crystal	symmetry	case	theory	remark	result	observed
Ca4SiO2	Cmmm, #65	-	DFT (r2SCAN)	-	magnetic moment 0.0 μB per atom	-
AuRhO2	R-3m, #166	-	r2SCANh	-	formation energy -0.7 eV per atom	-
YbYI5	C2/m, #12	-	r2SCAN+rVV10	-	density 5.54 g/cm³; energy above competing phases 41 meV/atom; cohesive energy 3.61 eV/atom	-
Sn2Ge	R-3m, #166	-	DFT (r2SCAN)	-	magnetic moment 0.0 μB per atom	-
ordered MnGe0.25Si0.75	R3, #146	-	DFT (r2SCAN)	-	shear modulus 100 GPa; Young's modulus 250 GPa	-
MoCrB4	R3m, #160	-	isotropic Eliashberg theory in r2SCAN	-	superconducting temperature by isotropic Eliashberg theory in r2SCAN 0.1 K	-
Ti7Ge	P-6m2, #187	-	DFT (r2SCAN)	-	volume 17 Å³ per atom	-
Ba2ScOsO6	Fm-3m, #225	-	DFT (r2SCAN)	-	formation energy -2.8 eV per atom	-
Al3B	P-3	-	DFT (r2SCAN)	-	volume 14 Å³ per atom	-
digallium pentatelluride	I4/m, #87	-	derived from G₀W₀@HSE06	-	widening of HSE06's gap by G0W0 0.22 eV	-
AgSnBr3	Cm, #8	-	r2SCAN+rVV10	-	magnetic moment 0.0 μB per atom	-
copper(I) thiocyanate	P63mc, #186	-	DFT (r2SCAN)	-	bulk modulus 53 GPa	-
TlZn2AuO4	R-3m	(11-23) surface	DFT (r2SCAN)	-	work function 5.9 eV	-
ZnGa2SiO6	Cmcm, #63	-	DFT (r2SCAN)	-	volume 10 Å³ per atom	-
BaCo2RuO5	R-3m, #166	-	r2SCAN+U	-	density 6.19 g/cm³; energy above competing phases 63 meV/atom; states at Fermi level 0.26 per eV per atom	-
RuSbTe4	Pm, #6	-	r2SCAN+rVV10	-	volume 28 Å³ per atom	-
SrSeS2	P-421m, #113	-	r2SCAN+rVV10	-	shear modulus 30 GPa; Young's modulus 74 GPa	-
GeV2S5	C2/m, #12	-	r2SCAN+rVV10	-	density 3.09 g/cm³; energy above competing phases 152 meV/atom; cohesive energy 4.45 eV/atom	-
SnTeSe	P21/m, #11	-	rev-vdW-DF2	-	volume 30 Å³ per atom	-
ScAl3O6	P21/c	-	DFT (r2SCAN)	-	formation energy -3.4 eV per atom	-
SrLa2MnO6	Pnma, #62	-	r2SCAN+U	-	calculated least direct gap 1.44 eV	-
VCu	P4/mmm, #123	-	DFT (r2SCAN)	-	magnetic moment 0.0 μB per atom	-
P2O5	I-4	-	DFT (r2SCAN)	-	volume 13 Å³ per atom	P2O5 (Pnma): volume = 11.50 Å³/atom (233 K, diffraction)
MnVBO4	Pnma	-	hybrid DFT (HSE06)	the magnetic order is undecided	magnetic moment 0.0 μB per atom	-